According to LAK, monoclinic H12CrAs4Cl2I (C2/m, monoclinic) has a maximum site-projected spin moment of 2.922 Bohr magnetons.
According to PBE+U, tetragonal Ga8CrEu2 (P4/mmm, tetragonal) has a maximum site-projected spin moment of 6.670 Bohr magnetons.
At the GGA-PBE level, Mg2Co5GeC2 (P4/mbm) shows a maximum site-projected spin moment of 0.000 Bohr magnetons.
At the PBE+U level, monoclinic V3GeO8 (C2, monoclinic) shows a maximum site-projected spin moment of 1.190 Bohr magnetons.
At the GGA-PBE level, orthorhombic Ni3Pd2 (Immm, orthorhombic) (AFM, alternating (110) planes) shows a maximum site-projected spin moment of 0.638 Bohr magnetons and a relative energy E_rel (FM-initialized state taken as zero) of 71.45 meV per Ni atom.
At the GGA-PBE level, orthorhombic CoMoP (Pnma, orthorhombic) shows a maximum site-projected spin moment of 0.000 Bohr magnetons.
According to HSE, orthorhombic TaCrO4 (Cmmm, orthorhombic) (ε_biax = -2% in the (001) plane) has a maximum site-projected spin moment of 2.870 Bohr magnetons.
At the PBE+U level, tetragonal AlMnAgF6 (P4_2nm, tetragonal) shows a maximum site-projected spin moment of 4.690 Bohr magnetons.
At the GGA-PBEsol level, a nanosheet of H2FeO2 (strained -1% along both in-plane axes) shows a maximum site-projected spin moment of 3.603 Bohr magnetons, an energy relative to the unstrained structure of 1.021 meV atom⁻¹ and a mean normal membrane stress (tension positive) of -0.671 N/m.
According to HSE, orthorhombic NiInBr3 (Pnma, orthorhombic) has a maximum site-projected spin moment of 1.578 Bohr magnetons.
According to PBE+U, Ba5V5O14 (P-3m1) has a maximum site-projected spin moment of 2.410 Bohr magnetons.
According to GGA-PBE, monoclinic Zn5Mn5B2 (C2, monoclinic) has a maximum site-projected spin moment of 3.340 Bohr magnetons.
According to GGA-PBE, tetragonal Ti4Fe4Si7 (I4/mmm, tetragonal) has a maximum site-projected spin moment of 0.960 Bohr magnetons.
At the GGA-PBEsol level, cubic WNiPb2O6 (Fm-3m, cubic) (-1% [001] uniaxial strain) shows a maximum site-projected spin moment of 1.585 Bohr magnetons, an energy relative to the unstrained structure of 0.701 meV atom⁻¹ and a σ (uniaxial, tension positive) of -1.676 GPa.
According to GGA-PBE, cubic Ca2OsCuO6 (Fm-3m, cubic) (remark: doubtful) has a maximum site-projected spin moment of 1.182 Bohr magnetons.
According to PBE+D3(BJ), trigonal NbW2VS8 (P3m1, trigonal) (ε_biax = +0.75% in the (0001) plane) has a maximum site-projected spin moment of 0.793 Bohr magnetons, an energy relative to the unstrained structure of 1.493 meV atom⁻¹ and a mean in-plane stress σ_∥ (positive = tensile) of 1.982 GPa.
At the r²SCAN level, tetragonal AgCeSb2 (P4/nmm, tetragonal) shows a maximum site-projected spin moment of 0.783 Bohr magnetons. When it is measured, the ordered moment is 0.33 μB (tetragonal ZrCuSi2 type, for Ce, neutron powder diffraction).
At the r²SCAN level, Na6Cr7O14 (R-3) shows a maximum site-projected spin moment of 2.880 Bohr magnetons.
At the GGA-PBE level, V2MnNi3Ga2 (Pn-3m) shows a maximum site-projected spin moment of 0.000 Bohr magnetons.
According to r²SCAN, AgCuFeO2 (Pnma) has a maximum site-projected spin moment of 3.850 Bohr magnetons.
At the r²SCAN level, trigonal Bi6NiCo2O18 (P321, trigonal) shows a maximum site-projected spin moment of 1.590 Bohr magnetons.
According to r²SCAN, tetragonal VSr3O4F (I4/mcm, tetragonal) has a maximum site-projected spin moment of 1.740 Bohr magnetons.
According to HSE, Sr2ZrRuO6 (I4/m) (-3% biaxial strain in the (001) plane) (remark: doubtful: the run may have ended in a false, metastable or unconverged electronic or spin state) has a maximum site-projected spin moment of 1.509 Bohr magnetons.
According to GGA-PBE, monoclinic V2TiTaO8 (Cm, monoclinic) has a maximum site-projected spin moment of 1.335 Bohr magnetons.
At the GGA-PBE level, Sr2CuWO6 (I4/m) shows a maximum site-projected spin moment of 0.590 Bohr magnetons. When Sr2CuWO6 (I4/m) is measured, the ordered moment is 0.57 μB (for Cu, at 3 K, by neutron diffraction, on a powder).
At the GGA-PBE level, tetragonal AlFe2Ru4B2 (P4/mmm, tetragonal) shows a maximum site-projected spin moment of 2.830 Bohr magnetons.
At the LDA level, cubic NiLi6Cl8 (Fm-3m, cubic) shows a maximum site-projected spin moment of 1.375 Bohr magnetons.
According to GGA-PBEsol, a sheet of CdMnCl4 (+1% uniaxial strain in its plane, at right angles to a shortest lattice vector) has a maximum site-projected spin moment of 4.326 Bohr magnetons, an energy relative to the unstrained structure of 0.185 meV atom⁻¹ and a uniaxial stress (tension positive) of 0.292 N/m.
According to GGA-PBEsol, orthorhombic CrLuO3 (biaxially strained by +3% in the (001) plane, cell otherwise fixed) (remark: not the ground state) has a maximum site-projected spin moment of 2.363 Bohr magnetons and a mean in-plane stress σ_∥ (positive = tensile) of 13.10 GPa. Measurements on unstrained CrLuO3 (orthorhombic perovskite, Pnma) find an ordered moment of 2.5 μB (for Cr, neutron diffraction).
At the GGA-PBEsol level, tetragonal NiNa2Cl4 (I4_1/amd, tetragonal) (ε_biax = +3% in the (001) plane) shows a maximum site-projected spin moment of 1.434 Bohr magnetons, an energy relative to the unstrained structure of 5.140 meV atom⁻¹ and a mean in-plane stress σ_∥ (positive = tensile) of 1.149 GPa.
At the PBE+U level, monoclinic MnCuAs2O7 (C2, monoclinic) shows a maximum site-projected spin moment of 4.480 Bohr magnetons.
According to PBE+U, hexagonal Al3EuCa2Si3 (P6_3/mmc, hexagonal) has a maximum site-projected spin moment of 6.720 Bohr magnetons.